Computed values

Compound, Space group, System, Method, Remark, ΔH_f [eV atom⁻¹], experimental value
PdPt2Se6, P-31m, -, PET-OMAD-S (machine-learned potential), doubtful: it includes the strain energy of another functional's geometry, -0.38, -
IrPd2Te6, P-31m, -, r²SCAN+SOC, doubtful: it includes the strain energy of another functional's geometry, -0.34, -
LiNbO3-type magnesium metatitanate, -, -, DFT-LDA, doubtful: it includes the strain energy of another functional's geometry, -3.32, "MgTiO3 (R-3): formation enthalpy = -1570 kJ/mol (298 K, Kubaschewski's thermochemical tables)"
B2Mo5P, I4/mcm, -, HSE06 hybrid DFT, -, -0.46, -
Co6Ge3MnV2, Immm, -, r2SCAN meta-GGA, -, -0.29, -
FePtSc2, P4/mmm, -, DFT (PBEsol), -, -0.70, -
AsCs2Tl, Amm2, -, MACE-MPA-0 (machine-learned potential), -, -0.29, -
AgCrFO3, C2/m, "two-dimensional crystal, 1 layer", rVV10, -, -1.51, -
C4Ta7Zr, P3m1, -, r2SCAN meta-GGA, -, -0.72, -
Ag4BiIn2Sb, Amm2, -, PET-OMAD-S (machine-learned potential), -, 0.03, -
Ag2GeSeTe2, Cmc2_1, -, DFT (PBEsol), -, -0.05, -
AlPd5Zn2, I4/mmm, -, BEEF-vdW, doubtful: it includes the strain energy of another functional's geometry, -0.55, -
CrRh5V2, Amm2, -, DFT (PBEsol), not the ground state, -0.31, -
CoTi2Zn, P4/mmm, -, r2SCAN meta-GGA, -, -0.23, -
NbS3SeTe2W2, Cm, -, r²SCAN+D3(BJ), -, -0.72, -
Hf3Ni6Pt6Ti, Fmm2, -, BEEF-vdW, doubtful: it includes the strain energy of another functional's geometry, -0.77, -
zinc indium selenide (ZnIn2Se4), P-42m, -, vdW-DF, -, -0.65, -
In3Mg2Y, Cmmm, -, DFT (PBEsol), -, -0.34, -
Nb2Ta2Ti, C2/m, -, r2SCAN meta-GGA, -, 0.02, -
InS2Sb3Te4, Pm, -, r²SCAN+D3(BJ), -, -0.23, -
Pt8PdAl2, C2/m, -, WC, doubtful: it includes the strain energy of another functional's geometry, -0.48, -
As5BiSb2Te6, Pm, -, SCAN+rVV10, doubtful: it relaxed to a cell whose proportions differ from the given one's by over 8%, 0.01, -
CuInPd2, I4/mmm, -, PET-OMat-S (machine-learned potential), -, -0.41, -
La3SrZn2, P4/mmm, -, HSE06 hybrid DFT, doubtful: it includes the strain energy of another functional's geometry, -0.19, -